{"formula": "Ag₄BN₂Cl", "sg": "#123", "xc": "MACE-MPA-0 (machine-learned potential)", "remark": "doubtful: the cell is unstable against strain in DFT", "elastic stiffness c11 [GPa]": 111.1, "elastic stiffness c12 [GPa]": 64.52, "elastic stiffness c13 [GPa]": 53.06, "elastic stiffness c33 [GPa]": 116.4, "elastic stiffness c44 [GPa]": -6.88}
{"formula": "ordered Hf₀.₂₅Ti₀.₇₅O₂", "sg": "#12", "case": "+4.5% biaxial strain in the (100) plane, other dimensions held", "xc": "PBEsol", "elastic strain energy [meV/atom]": 67.20, "average in-plane stress (tensile positive) [GPa]": 20.56}
{"formula": "Ba₂TiSnO₆", "sg": "#123", "xc": "r²SCAN", "atomic volume [Å3/atom]": 13.4}
{"formula": "demicheleite-(I) (bismuth sulfide iodide)", "case": "-4.5% uniaxial strain along [100]", "xc": "rev-vdW-DF2", "directionally averaged hole effective mass (harmonic mean) [m_e]": 1.366, "elastic strain energy [meV/atom]": 6.806, "applied uniaxial stress (σ > 0 for tension) [GPa]": -1.515}
{"formula": "Ga2Al2N3Sb", "sg": "Pm", "xc": "PET-OMAD-S (machine-learned potential)", "incompressibility [GPa]": 74}
{"formula": "ordered MnSe₀.₅Te₀.₅", "sg": "#10", "xc": "r²SCAN", "net magnetic moment μ [μB/atom]": 0.00}
{"formula": "HgPNI2", "sg": "Amm2", "xc": "LDA", "remark": "doubtful", "directionally averaged hole effective mass (harmonic mean) [m_e]": 0.731}
{"formula": "SnSiC2", "sg": "P-4m2", "xc": "PBEsol", "calculated Eg^dir [eV]": 2.010}
{"formula": "WPI", "case": "isolated sheet, -3% biaxial strain in its plane", "xc": "PBE", "mean nearest-neighbour (NN) spacing [Å]": 2.562, "thickness t measured between outermost atomic centres [Å]": 3.557, "smallest first-neighbour distance of tungsten [Å]": 2.421, "longest W bond length in the first coordination shell [Å]": 2.421}
{"formula": "BaAg2S2", "sg": "P-3m1", "case": "+1.5% biaxial strain in the (10-10) plane", "xc": "MACE-MPA-0 (machine-learned potential)", "atomic volume [Å3/atom]": 25.2, "expt.": "unstrained BaAg2S2 (P-3m1): volume = 23.97 Å³/atom (diffraction)"}
{"formula": "PbHgSTe", "sg": "#25", "xc": "PET-OMAD-S (machine-learned potential)", "heat of formation [eV atom⁻¹]": -0.21}
{"formula": "GaNbC₂", "sg": "#186", "xc": "r²SCAN+rVV10", "electron band mass [m_e]": 0.32}
{"formula": "NbVC", "sg": "#156", "xc": "PBEsol", "DOS within ~0.2 eV of EF [states/eV per atom]": 0.585, "average Fermi velocity [10⁵ m/s]": 2.331}
{"formula": "magnesium silicide", "sg": "#225", "xc": "HSEsol", "calculated Eg^dir [eV]": 2.549, "expt.": "smallest direct gap = 2.17 eV"}
{"formula": "Ba₂Sr₂MoRuO₈", "sg": "#38", "xc": "PBE", "unit cell dimension a [Å]": 5.594, "unit-cell parameter b [Å]": 5.598, "c-axis lattice parameter [Å]": 13.28, "mass per unit volume [g cm⁻³]": 6.187, "mean nearest-neighbour (NN) spacing [Å]": 2.175, "smallest first-neighbour distance of molybdenum [Å]": 1.931}
{"formula": "Cr₆ZnGeC₂", "sg": "#123", "xc": "MACE-MPA-0 (machine-learned potential)", "heat of formation [eV atom⁻¹]": 0.03}
{"formula": "ordered Mg₀.₅Zn₀.₅O", "sg": "#156", "case": "P3m1 order with 25% unlike pairs", "xc": "LDA", "heat of formation [eV atom⁻¹]": -2.18}
{"formula": "vacancy-ordered double perovskite cesium hexaiodostannate", "case": "-0.5% biaxial strain in the (110) plane", "xc": "PBE+D3", "calculated band gap [eV]": 0.23}
{"formula": "w-boron nitride", "xc": "PBEsol", "remark": "doubtful: it includes the strain energy of another functional's geometry", "total energy with respect to the P63/mmc structure [meV/atom]": -18.28}
{"formula": "lead monoxide", "case": "isolated sheet, +1% uniaxial strain along a shortest lattice vector", "xc": "PBE", "ionization potential (IP) [eV]": 4.52}
{"formula": "In₂AlB₃N₆", "sg": "#174", "xc": "PBE+D3(BJ)", "atomic volume [Å3/atom]": 12.7}
{"formula": "ScAlSi₂O₇", "sg": "#5", "case": "+0.75% biaxial strain in the (100) plane", "xc": "PBE", "atomic volume [Å3/atom]": 10.8}
{"formula": "In₄Al₂As₅Sb", "sg": "#1", "xc": "PBEsol", "remark": "doubtful: it relaxed to a cell whose proportions differ from the given one's by over 8%", "lowest optical-branch frequency at the BZ center (negative for an imaginary mode) [1/cm]": 26.07}
{"formula": "tetragonal zirconium dioxide", "case": "+1.5% biaxial strain in the (110) plane, other dimensions held", "xc": "PBE", "elastic strain energy [meV/atom]": 5.447, "average in-plane stress (tensile positive) [GPa]": 5.325}